Simulation summary

| formula | space group | system | theory | average volume per atom [Å³ per atom] | measured |
|---|---|---|---|---|---|
| triclinic HgAg2Br2I2 | P1 | - | PET-OMat-S (machine-learned potential) | 37.2 | - |
| rhombohedral Mg2BaSb2O8 | R-3 | - | PBEsol | 14.1 | - |
| trigonal Ta2WS5Te | P3m1 | - | r2SCAN+D3(BJ) | 19.9 | - |
| ZnO | F-43m | -1.6% uniaxial strain along [110] | optB86b-vdW | 12.0 | unstrained ZnO (P63mc): volume 11.80 Å³/atom (diffraction) |
| Au2In3Sn | P-4m2 | - | LDA | 23.0 | - |
| Zr2VSi2 | P4/mbm | - | r2SCAN+SOC | 16.9 | - |
| tetragonal Ta2AsPO10 | P-4m2 | - | PBEsol | 12.3 | - |
| orthorhombic AlFe2Zr2 | Immm | - | HSE06 | 16.0 | - |
| tetragonal ZrAlNaO4 | I-4 | - | r2SCAN | 16.3 | - |
| tetragonal AuNiRhTa | I-4m2 | - | PBEsol | 14.4 | - |
| orthorhombic aluminum monoxide (AlO) | Imm2 | - | r2SCAN | 14.6 | - |
| Pd3Ni3Cu2AuIn3 | P-1 | - | PBEsol | 14.4 | - |
| trigonal TaZrHf2N4 | P3m1 | - | PBEsol | 11.2 | - |
| Na5LiTePo2 | Imm2 | - | PET-MAD-S 1.6 (machine-learned potential) | 32.0 | - |
| cubic lithium orthovanadate (Li3VO4) | P-43m | - | LDA+U | 10.0 | Li3VO4 (Pmn21): volume 10.65 Å³/atom (diffraction) |
| Zr4GeSi | I422 | - | PET-OMat-S (machine-learned potential) | 19.8 | - |
| trigonal InSc5N6 | P-3m1 | - | PET-OMAD-S (machine-learned potential) | 11.4 | - |
| Be3ZnSe4 | P-43m | - | LAK | 19.1 | - |
| cubic IrNaRbCsCl6 | F-43m | - | PBEsol | 26.1 | - |
| FrKAg2Te2 | P-3m1 | - | r2SCAN+SOC | 35.3 | - |
| orthorhombic Al2GaPSb2 | Imm2 | - | r2SCAN+SOC | 26.0 | - |
| cubic magnesium peroxide (MgO2) | Pa-3 | under biaxial strain of -0.5% in the (001) plane | PBEsol | 9.4 | - |
| La3LuO6 | P3m1 | at 15 GPa | r2SCAN+SOC | 14.0 | - |
| LuHBr2 | P63/mmc | - | PET-OMAD-S+D3(BJ) (machine-learned potential) | 19.3 | - |
| TiWMo2Si8 | P4/mmm | - | HISS | 13.2 | - |
| cubic cadmium oxide (CdO) | Pm-3n | - | PET-OMAD-S (machine-learned potential) | 19.9 | CdO (Fm-3m): volume 12.94 Å³/atom (diffraction) |
| tetragonal AuY2LiO2Te2 | P-4m2 | +2.4% uniaxial strain parallel to [100] | OFR2 | 19.4 | - |
| tetragonal Rh2IrHf | P4/mmm | - | vdW-DF3-opt2 | 15.1 | - |
| orthorhombic AlCuPt2 | Pmmm | - | AM05 | 13.5 | - |
| tetragonal Co2Zn2N | P4/mmm | - | PBEsol | 10.8 | - |
| tetragonal lead titanate | - | under biaxial strain of +3% in the (110) plane | LDA | 12.6 | unstrained PbTiO3 (P4mm): volume 12.62 Å³/atom (298 K, diffraction) |
| orthorhombic PdK2ClBr3 | Amm2 | - | r2SCAN | 32.7 | - |